crystal  space group  case  theory  remark  calculated minimum direct band gap [eV]  experimental value
monoclinic Cu4Tl2KRbTe4  No. 12  -  HSE06  -  1.216  -
tetragonal Ba2GeSiN4  No. 82  -  HSE06  -  3.780  -
monoclinic As2Se3 (arsenic selenide)  No. 12  under uniaxial strain of -1.5% in the [100] direction  HISS  -  1.327  unstrained As2Se3 (phase not stated): smallest direct gap = 2.0 eV (single crystal, 300 K, optical absorption)
CsZn4BiAs2  P4/mmm  +1% uniaxial strain along [001]  HISS  doubtful  0.382  -
Ruddlesden–Popper Ta2SrK2O7  -  12 GPa  HSE06  -  3.950  -
monoclinic Ca4H6BrCl  No. 12  ε_biax = +0.75% in the (010) plane  DD-RSH-CAM  -  3.568  -
Mg2SiO4  Cmc21  +2.4% biaxial strain in the (001) plane  LDA  -  4.432  unstrained Mg2SiO4 (forsterite, Pnma): band gap = 8.8 eV (298 K, approximate value)
orthorhombic Mg2SrO3  No. 71  -  HSE06  -  4.982  -
tetragonal Pb2BeMgAs4  No. 82  -  SCAN0  -  0.977  -
rhombohedral ordered Ga0.25Al0.75N  No. 166  -  EV93  -  4.247  Ga0.25Al0.75N (alloy, P63mc): band gap = 5.2 eV (film, doped, 295 K, photoluminescence)
rhombohedral SnAg2GeBr6  No. 146  -  DD-r²SCANH  -  4.529  -
wurtzite magnesium selenide  -  ε_biax = +1.2% in the (10-10) plane  RS-DDH  -  4.027  unstrained MgSe (zincblende, F-43m): band gap = 4.0 eV